Simulation summary

According to GGA-PBEsol, MgSnO3 in Cmcm has a volume of 10.9 Å³ per atom.

At the GGA-PBEsol level, NdYGa<sub>4</sub>Sb<sub>2</sub> in No. 123 (superlattice with 2/2 periodicity) (remark: doubtful: the cells may be in different spin or electronic states, so their differences needn't come from the stated change) shows a volume of 21.4 Å³ per atom.

According to r²SCAN, V<sub>6</sub>MoFe in No. 200 has a volume of 13.2 Å³ per atom.

According to MACE-MPA-0 (machine-learned potential), MnCdSe<sub>2</sub> in No. 187 (superlattice with 2/2 periodicity) (remark: not the ground state) has a volume of 22.2 Å³ per atom.

According to GGA-PBEsol, Ti<sub>2</sub>Co<sub>4</sub>CuRh in No. 123 (superlattice with 1/1 periodicity) has a volume of 11.6 Å³ per atom.

At the HSE level, BaEuZn<sub>4</sub>Si<sub>3</sub>Ge in No. 38 (superlattice with 1/1 periodicity) shows a volume of 20.1 Å³ per atom.

At the MACE-MPA-0 (machine-learned potential) level, PtCo<sub>4</sub> in No. 87 shows a volume of 12.0 Å³ per atom.

According to rigid-ion Morse (force field), BaLiCuO<sub>2</sub> in No. 74 (superlattice with 1/1 periodicity) (remark: doubtful: it relaxed to a cell whose proportions differ from the given one's by over 8%) has a volume of 16.2 Å³ per atom.

According to GGA-PBEsol, CoFeAl<sub>4</sub> in No. 123 has a volume of 12.5 Å³ per atom.

According to r²SCAN, KNaNb<sub>2</sub>O<sub>6</sub> in No. 99 (superlattice with 2/2 periodicity) has a volume of 12.7 Å³ per atom.

At the rVV10 level, NbSeS in No. 156 (superlattice with 3/3 periodicity) shows a volume of 21.3 Å³ per atom.

According to rVV10, SnSeS in No. 156 (superlattice with 3/3 periodicity) has a volume of 25.3 Å³ per atom.

At the rigid-ion Morse (force field) level, rhombohedral CuScO<sub>2</sub> shows a volume of 12.7 Å³ per atom. Measurements on CuScO2 (R-3m) find a volume of 12.75 Å³/atom (diffraction).

At the r²SCAN level, ScRh2NiC in P4/mmm shows a volume of 12.9 Å³ per atom.

At the SevenNet-l3i5 (machine-learned potential) level, HfTiCSi in No. 6 shows a volume of 14.0 Å³ per atom.

According to r²SCAN, VPd<sub>2</sub>Pt<sub>2</sub> in No. 83 (superlattice with 1/1 periodicity) has a volume of 14.6 Å³ per atom.

At the EAM (force field) level, Zr<sub>2</sub>Co<sub>2</sub>Pd in No. 71 shows a volume of 16.5 Å³ per atom.

At the r²SCAN level, ZrTiPt2Si4 in C2/m (2 + 2 superlattice) shows a volume of 15.9 Å³ per atom.

At the r²SCAN level, TaRh in No. 123 shows a volume of 15.7 Å³ per atom.

At the MACE-MPA-0 (machine-learned potential) level, MgIr<sub>2</sub>CoC in No. 123 shows a volume of 12.6 Å³ per atom.

According to rMS-RPBEl, HfTiRhAu₃ in P4mm, No. 99 (superlattice period 2 + 2) has a volume of 16.9 Å³ per atom.

At the GGA-PBEsol level, LiYbAg<sub>2</sub>SbP in No. 164 (superlattice with 2/2 periodicity) shows a volume of 19.0 Å³ per atom.

At the GGA-PBEsol level, TiCo<sub>2</sub>AsP in No. 156 (superlattice with 1/1 periodicity) shows a volume of 13.4 Å³ per atom.

At the GGA-PBEsol level, SrLaCuSTe<sub>2</sub> in No. 63 shows a volume of 27.0 Å³ per atom.